Calculated properties

a (100)-oriented PtTe5 surface (P2/m) (5.1 Å thick layer) was studied in HISS, where its density of electronic states g(E) within roughly 0.2 eV on either side of the Fermi level equals 0.453 states/eV per atom. The (10-10) surface of Fe2Co3Ga (P-3m1) (10.3 Å film) was studied in LDA, where its WF equals 4.40 eV. a (110)-oriented LiPF6 surface (Fm-3m) (12.9 Å thick layer) was studied in EV93, where its computed direct band gap equals 6.731 eV. Within MACE-MPA-0 (machine-learned potential), a neutral platinum vacancy defect (next to 4 Pt, 4 Ta and 4 Zn) in TaPt4Zn3 (P4/mmm) (pure-element reservoirs, 32-atom supercell) is found to have a formation enthalpy of 2.35 eV. a (001)-oriented RbNaMgO2 surface (C2/c) (6.9 Å thick layer) was studied in HSE06, where its VBM depth below vacuum equals 4.35 eV. Within r2SCAN, CdAl4As4S (Cm) is found to have an absorption edge at α = 10 μm⁻¹ of 3.233 eV, an optical reflectivity at a wavelength of 589 nm of 26.44 %, a refractive index at 589 nm of 3.117, an imaginary refractive index (589 nm) of 0.011, a refractive index at 193 nm of 1.590 and an imaginary refractive index (193 nm) of 2.493. a (010)-oriented Al2O3 surface (C2/c) (8.6 Å thick layer) was studied in TASK, where its VBM depth below vacuum equals 7.30 eV. Within r²SCAN+rVV10, a neutral O vacancy (next to 2 Co) in Ba2LaCo2TaO8 (P4/mmm) (28-atom cell, from the pure elements) (remark: doubtful: it includes the strain energy of another functional's geometry) is found to have a formation enthalpy of 4.75 eV. L10 VRh was studied in HISS, where its computed band gap equals 0.00 eV. Within r2SCAN, MnPtTe4 (P2/m) is found to have a density of electronic states g(E) within roughly 0.4 eV on either side of the Fermi level of 0.416 states/eV per atom, a spin polarization near E_F of 10.57 % and a maximum local spin moment of 3.392 μB. A freestanding sheet of NbMo2Se6 (Cm) (2-layer-thick film) was studied in r²SCAN+D3(BJ)-ATM, where its WF equals 5.61 eV. Nickel-site zinc (site 2 of 2) in alpha-NiMoO4 (C2/m) (sublattice concentration 1/4) was studied in r2SCAN, where its computed largest energy gap near the Fermi level equals 2.312 eV and its computed energy gap between occupied and unoccupied states equals 2.312 eV. Experiment gives undoped NiMoO4 (C2/m) a band gap of 2.0 eV. Within evGW0@r²SCAN, Ag2TaNbO6 (P4/mmm) is found to have a computed band gap of 2.80 eV. Within r2SCAN, phosphorus-site selenium (next to 3 Fe and 6 Ti) in TiFeP (P-62m) (sublattice concentration 1/9) is found to have a unit-cell parameter a of 5.950 angstrom, a length of lattice vector c of 3.571 angstrom, an average distance from the impurity site to the 9 nearest atoms of 2.508 angstrom and a relative variation of the volume per atom of 1.126 %. Within PET-OMAD-S (machine-learned potential), SrCaMg8Ge6 (I4/mmm) is found to have a ΔE_f of -0.39 eV/atom. a (100)-oriented IrF4 surface (Fdd2) (11.7 Å thick layer) was studied in PBEsol, where its VBM depth below vacuum equals 7.27 eV. Within r²SCAN+rVV10, a neutral Se vacancy (site 1 of 5) in Ta2Mo2S3Se5 (P3m1) (48-atom cell) is found to have an average outward displacement of the defect's nearest neighbors of -0.036 angstrom and a maximum displacement of a host atom from its unrelaxed position of 0.041 angstrom. A (110) thin film of Sr2V2O7 (ca. 12 Å thick, in the ordered crystal's own setting, outermost O sites occupied by Se) was studied in SOGGA, where its VBM depth below vacuum equals 6.19 eV. K2NiF4-type Ba2ZrO4 was studied in PBEsol, where its unit-cell parameter a equals 4.172 angstrom and its length of lattice vector c equals 13.32 angstrom. In the lab, it shows a = 4.205, c = 13.587 Å (diffraction). LiMgH3 (R-3) was studied in LAK, where its electron effective mass equals 0.52 mₑ. Rhodium-site palladium in RhTeBr (P3m1) (sublattice concentration 1/9) was studied in LDA (remark: doubtful), where its net spin magnetic moment per cell equals 0.001 μB and its maximum local spin moment equals 0.000 μB. Ag2TlInS4 (I-4) was studied in HSE06, where its directionally averaged hole effective mass (harmonic mean) equals 0.331 mₑ and its ΔE_mix vs. I-42d AgInS2 and I-42d AgTlS2 equals 0.843 meV atom⁻¹. Within HISS+SOC, Ti3Cu3S8 (R-3m) is found to have a density of electronic states g(E) within roughly 0.4 eV on either side of the Fermi level of 0.243 states/eV per atom. The (101) surface of CaY4Rh5 (P4/mmm) (10.0 Å film) was studied in r2SCAN, where its WF equals 3.20 eV.